First-principles data

## Pb3S2Se (C2/m)
PET-MAD-S 1.6 (machine-learned potential) results
K0: 53 GPa

## InGaAlAs₃, (010) surface slab, t_film ≈ 10 Å, surface ∥ parent {100}_tet, P replacing the outermost As
HSE06@PBE results
calculated lowest direct band-gap energy E_dir: 1.566 eV

## Ag₃As (0001) (#194), 7.2 Å slab
PET-OMat-S (machine-learned potential) results
surface formation energy: 0.56 J m⁻²

## VMoN2 (P63/mmc), W substituting for V, 1 in 8
PBE results
density of electronic states g(E) within roughly 0.4 eV on either side of the Fermi level: 0.322 states/eV per atom

## YInTeSe (R3m), (11-20) surface, 8.4 Å film
AM05 results
calculated lowest direct band-gap energy E_dir: 1.221 eV

## theta-Al2Cu (I4/mcm), neutral Al vacancy, 24-atom cell
PBEsol results
density of electronic states g(E) within roughly 0.4 eV on either side of the Fermi level: 0.378 states/eV per atom

## AgGaO₂ (112̄0) (#156), 6.3 Å slab
PBEsol results
surface formation energy: 0.20 J m⁻²

## Li₄ZnCd₃P₄ (#215)
PET-OMAD-S+D3(BJ) (machine-learned potential) results
K0: 71 GPa

## CrMoCN (112̄0) (#156), 7.0 Å slab
PBE results
remark: doubtful
density of electronic states g(E) within roughly 0.2 eV on either side of the Fermi level: 0.554 states/eV per atom

## BaFe2Al9 (P6/mmm), Au substituting for Fe, 16.7% Au
r2SCAN results
unit-cell parameter a: 7.977 Å
unit-cell edge length c: 3.983 Å
mean dopant-site bond length (CN = 9): 2.608 Å
ΔV/V (per-atom volumes): 2.065 %

## PbFCl-type SrFBr (100), 6.3 Å slab
PBEsol results
EA: 1.64 eV

## B3 AlP (110), 17.5 Å slab
HSE06@PBE results
calculated energy band gap: 1.89 eV
observed: bulk AlP (F-43m): band gap = 2.5 eV (300 K)

## Ti₃Nb₃Al₂C₄ (#164)
SevenNet-l3i5 (machine-learned potential) results
G_Hill: 87.44 GPa
VRH Young's modulus: 225.2 GPa
C11: 309.2 GPa
C12: 118.1 GPa
C13: 113.4 GPa
C33: 285.1 GPa

## Li₂RuSb₂ (010) (#63), 14.0 Å slab
PBEsol results
density of electronic states g(E) within roughly 0.2 eV on either side of the Fermi level: 0.430 states/eV per atom

## ScInCS (#156), neutral vacant indium site, 36-atom simulation cell
PBEsol results
total magnetization of the cell: 0.992 μB
maximum local spin moment: 0.118 μB

## In5P3Sb2 (Cm), neutral P-on-In antisite (site 5 of 5), 30-atom cell, from the pure elements
r2SCAN results
ΔEf: 2.73 eV

## ordered CsCl₀.₅Br₀.₅ (#123), neutral native chlorine interstitial, 32-atom supercell at +1.2% (001) epitaxial strain
HSE06@PBE results
calculated width of the largest electronic gap close to EF: 3.313 eV
calculated HOMO-LUMO gap: 1.403 eV
total magnetization of the cell: 1 μB
maximum local spin moment: 0.196 μB

## ordered KCl₀.₈I₀.₂ (#12), neutral vacant chlorine site (site 2 of 2), 30-atom simulation cell
HSE06@PBE results
calculated width of the largest electronic gap close to EF: 2.937 eV
calculated HOMO-LUMO gap: 0.527 eV
maximum local spin moment: 0.007 μB

## zabuyelite (Li₂CO₃), (001)-oriented surface, 8.7 Å slab
r2SCAN results
calculated energy band gap: 5.80 eV
observed: bulk Li2CO3 (C2/c): optical gap = 7.5 eV (roughly, between 7.1 and 7.6 eV by the onset's assumed shape, at 295 K, by reflection electron energy loss spectroscopy)

## In2TeSe (R3m)
PBE+D3 results
remark: doubtful
C44: 8.00 GPa
VRH Poisson's ratio: 0.289

## CdCl₂ (#115), nanosheet, number of layers: 1
PBE+D3(BJ) results
average nearest-neighbor distance ⟨dNN⟩: 2.499 Å
separation of the outermost nuclei along the surface normal: 3.035 Å
unit-cell parameter a: 3.971 Å

## CuPt-ordered Ga2AsSb (R3m), (11-20) surface, 6.2 Å film
revPBE results
IP: 4.55 eV

## ZrNbO₄ (#115)
LDA results
remark: doubtful
density of electronic states g(E) within roughly 0.4 eV on either side of the Fermi level: 0.488 states/eV per atom

## Li₁₆TaNbP₈O (#146)
PBEsol results
unit-cell parameter a: 7.012 Å
unit-cell edge length c: 29.84 Å

## Hf₃N₂ (#160)
PBE results
density of electronic states g(E) within roughly 0.2 eV on either side of the Fermi level: 0.586 states/eV per atom

## SnGe2STe2 (Cm)
PBE results
atomic volume: 27.7 A^3/atom

## Hf₂ZrS₆, nanosheet
PW91 results
IP: 6.49 eV

## Ga3N2As (P3m1), O substituting for N (site 1 of 2), 1 in 8
LAK results
density of electronic states g(E) within roughly 0.4 eV on either side of the Fermi level: 0.119 states/eV per atom

## PtNiGe₂ (#26)
PBE results
remark: doubtful: it includes the strain energy of another functional's geometry
ΔHf: -0.34 eV per atom

## B₃NP₂ (#44), neutral antisite boron on the phosphorus sublattice, 30-atom simulation cell
r2SCAN results
avg. 1NN radial relaxation around the defect (+ outward, − inward): -0.121 Å
largest atomic shift in the host crystal: 0.193 Å

## calcite-type NaNO₃
r2SCAN results
unit-cell parameter a: 5.075 Å
unit-cell edge length c: 16.38 Å
observed: a = 5.071, c = 16.818 Å (calcite type (NaNO3 structure), hexagonal cell, 296 K)

## GaAl₃As₃Bi (112̄0) (#160), 4.1 Å slab
r2SCAN results
surface formation energy: 0.50 J m⁻²